r²SCAN run on LaVMnP2 (I-4m2) (remark: doubtful) finished: net spin moment = 0.24 Bohr magnetons per atom
r2SCAN+rVV10 run on CsMg3ZnPAs2 (Pmm2), -1% (010) biaxial strain finished: direction-averaged hole mass mh (harmonic mean) = 0.440 m_0, median photon energy hν for optical transitions = 4.410 eV
HSE06+D3 run on Hf3S5Se (Cm), +2.25% shear strain between [010] and [100] finished: average nearest-neighbor distance ⟨dNN⟩ = 2.536 Å, minimum distance from Hf to its nearest neighbors = 2.517 Å, longest Hf bond length in the first coordination shell = 2.663 Å
WC run on FeNi (Pmma) finished: net spin moment = 1.61 Bohr magnetons per atom [experimental value: FeNi (alloy, Fm-3m): saturation moment per atom 1.64 μB (magnetic induction)]
WC run on Cd2Hg2Te3S (P1), -2% uniaxial strain along [001] finished: computed band gap = 0.00 eV
GGA-PBEsol run on BaCeGe2 (Cmcm) finished: N(E) within ~0.2 eV of EF = 2.398 states/eV per atom, degree of spin polarisation around EF = 61.34 %, largest atomic spin magnetic moment = 0.679 μ_B
r²SCAN run on chromium gallium carbide MAX phase finished: cell volume per atom = 10.9 Å^3/atom
PBEsol+DMFT run on RhAl2 (Fm-3m) finished: computed band gap = 0.00 eV
optB86b-vdW run on Ni7Zn3 (C2/m), spins alternating (010) planes finished: computed band gap = 0.00 eV
r²SCAN run on Ti2Mg5 (R-3m) finished: ρ_calc = 2.506 g/cm³, average nearest-neighbor distance ⟨dNN⟩ = 2.991 Å, unit-cell edge length a = 3.080 Å, c-axis lattice parameter = 52.56 Å, ⟨dNN⟩ (Mg site, 12-fold coordination) = 3.106 Å
LDA run on Pt2ZnGe2 (P-3m1) finished: N(E) within ~0.2 eV of EF = 0.439 states/eV per atom
GGA-PBEsol run on HgAsP (C2), -3.6% axial strain in the [010] direction finished: N(E) within ~0.2 eV of EF = 0.210 states/eV per atom, stress along the uniaxial loading direction (positive for tension) = -1.264 GPa
GGA-PBEsol run on lanthanum zirconium oxide (C2/m) finished: computed band gap = 4.10 eV
HSE run on CdGeMg2O4 (Pmm2) finished: absorption edge at α = 10 μm⁻¹ = 2.243 eV, reflectance at 589 nm = 21.95 %, RI at 589 nm = 2.689, k (589 nm) = 0.416, RI at 193 nm = 2.096, k (193 nm) = 0.612
GGA-PBEsol run on thortveitite-type indium pyrosilicate finished: enthalpy of formation = -2.35 eV/atom
GGA-PBEsol run on Be2Mg5ZnS8 (C2) finished: cell volume per atom = 19.7 Å^3/atom